DFT results

Formula, Space group, System, Theory, Remark, V/N [Å^3/atom], measured
β-molybdenum digermanide, I4/mmm, -, MS2, -, 15, MoGe2 (Pnma): volume = 15.65 Å³/atom (diffraction)
ThSbTe, P4/nmm, -2% biaxial strain parallel to (100), DFT-r2SCAN, -, 30, -
cadmium tin antimonide CdSnSb2, R3m, -1.5% biaxial strain parallel to (0001), DFT-PBEsol, -, 34, -
InAl2BP4, P3m1, under uniaxial strain of -0.75% in the [0001] direction, DFT-PBEsol, -, 19, -
potassium nickel oxide K2NiO2, I4/mmm, -2.4% biaxial strain parallel to (001), SevenNet-l3i5 (machine-learned potential), -, 20, unstrained K2NiO2 (I4/mmm): volume = 20.06 Å³/atom (diffraction)
ScMoC2, P63/mmc, -, PET-OMat-S (machine-learned potential), -, 11, -
ThCN, C2/m, -2% biaxial strain in the (100) plane, SevenNet-l3i5 (machine-learned potential), -, 17, -
zircon-type lutetium orthovanadate, I41/amd, -, DFT-r2SCAN, -, 13, "volume = 12.80 Å³/atom (298 K, diffraction)"
yttrium indium aluminum oxide YIn2AlO6, R3, under uniaxial strain of +1.6% in the [0001] direction, DFT-PBEsol, -, 12, -
HfZr3O8, Amm2, -3% biaxial strain in the (001) plane, DFT-PBEsol, -, 11, -
simple cubic tin, -, -, DFT-PBE, -, 29, "Sn (I41/amd): volume = 27.06 Å³/atom (298 K, diffraction)"
Pb3Si5C4, P3m1, -, DFT-PBE, -, 18, -
zinc-blende GaN, F-43m, -, DFT-PBE, -, 12, GaN (P63mc): volume = 11.52 Å³/atom (diffraction)
AlB2-type scandium diboride, P6/mmm, under uniaxial strain of -0.5% in the [1-100] direction, DFT-r2SCAN, -, 10, unstrained ScB2 (P6/mmm): volume = 10.08 Å³/atom (diffraction)
CrAu4 intermetallic, I4/m, under uniaxial strain of -1% in the [100] direction, DFT-PBE, -, 17, -
RuRhCo6 intermetallic, Pmm2, -, PET-OMat-S (machine-learned potential), -, 12, -
indium antimonide, Pmmn, -, PET-OMAD-S (machine-learned potential), -, 27, InSb (F-43m): volume = 33.85 Å³/atom (diffraction)
NaInI2O6, Pc, +0.75% biaxial strain parallel to (001), DFT-PBEsol, -, 22, -
Y2PTe2S, P-3m1, -, DFT-PBE, -, 25, -
tellurium-I, -, at 1.5 GPa, CHGNet 0.3.0+D3(BJ) (machine-learned potential), doubtful: it relaxed to a cell whose proportions differ from the given one's by over 8%, 30, Te (P3121) at ambient pressure: volume = 34.00 Å³/atom (diffraction)
yttrium scandium oxide YSc3O6, R3, +1.5% biaxial strain parallel to (11-20), PET-OMat-S (machine-learned potential), -, 13, -
Sc2AlBN4, Cm, -, PET-OMAD-S (machine-learned potential), -, 11, -
vanadium titanium silicide VTiSi2, Pmmm, -, DFT-PBEsol, -, 13, -
rock-salt LuS, Fm-3m, -, r2SCAN+rVV10, -, 19, volume = 18.82 Å³/atom (diffraction)
Al6P2As3Sb, Cm, -, DFT-PBE, -, 24, -
tantalum vanadium selenide TaVSe5, Pm, +1% biaxial strain parallel to (001), PBE+D3(BJ), -, 28, -
Ca3SbN, Pm-3m, +2% uniaxial strain along [110], DFT-PBEsol, -, 22, unstrained Ca3SbN (Pm-3m): volume = 22.87 Å³/atom (diffraction)
titanium tin sulfide TiSn3S8, R-3m, -, PW91, -, 24, -
magnesium cadmium mercury selenide MgCdHgSe3, P3m1, -, PET-OMAD-S (machine-learned potential), -, 28, -
ruthenium arsenide RuAs4, P21/c, -, PET-MAD-S 1.6 (machine-learned potential), -, 19, -
zirconium aluminum nitride Zr4AlN3, P63/mmc, -, DFT-PBEsol, -, 14, -
AgHgAsS3, Cc, -1.5% biaxial strain in the (001) plane, PET-MAD-S 1.6 (machine-learned potential), -, 23, unstrained AgHgAsS3 (Cc): volume = 21.86 Å³/atom (diffraction)